{"formula": "CdSb", "sg": "Pbca", "xc": "HSE06", "calculated band gap [eV]": 0.54, "experiment": "band gap = 0.46 eV (298 K)"}
{"formula": "rutile CoF2", "xc": "rVV10", "calculated band gap [eV]": 0.66}
{"formula": "SrLiBO3", "sg": "P21/c", "xc": "optB86b-vdW", "calculated band gap [eV]": 4.57, "experiment": "SrLiBO3 (P21/c): optical gap = 5.81 eV (powder, sol-gel phosphor host, Gd-doped samples studied, diffuse reflectance)"}
{"formula": "Ag6Mo10O33", "sg": "P-1", "xc": "PBE+D3", "calculated band gap [eV]": 1.67}
{"formula": "InAgCs2Cl6 double perovskite", "sg": "Fm-3m", "xc": "vdW-DF3-opt2", "calculated band gap [eV]": 0.84}
{"formula": "Tl4Nb2S11", "sg": "P-1", "case": "on the r2SCAN+rVV10 structure", "xc": "TASK", "calculated band gap [eV]": 1.60}
{"formula": "α-GeTe", "sg": "R3m", "xc": "vdW-DF2", "calculated band gap [eV]": 0.75, "experiment": "optical gap = 0.5 eV"}
{"formula": "spinel Sn3N4", "sg": "Fd-3m", "xc": "HSE06+D3", "calculated band gap [eV]": 2.02, "experiment": "band gap = 1.6 eV (powder, soft X-ray absorption and emission spectroscopy)"}
{"formula": "Zn2CaP2", "sg": "P-3m1", "case": "geometry: r2SCAN", "xc": "DD-RSH-CAM with spin-orbit coupling", "calculated band gap [eV]": 1.60}
{"formula": "Ba5Ta4O15", "sg": "P-3m1", "case": "on the r2SCAN structure", "xc": "HSE06", "calculated band gap [eV]": 4.55, "experiment": "band gap = 3.9 eV (layered perovskite type, powder)"}
{"formula": "HgCl", "sg": "I4/mmm", "case": "geometry: r2SCAN-rVV10", "xc": "HSE06", "calculated band gap [eV]": 3.31, "experiment": "band gap = 3.5 eV"}
{"formula": "YIG (Fe5Y3O12)", "case": "structure from r2SCAN with a Hubbard U correction", "xc": "B3LYP", "calculated band gap [eV]": 3.28, "experiment": "band gap = 3.0 eV"}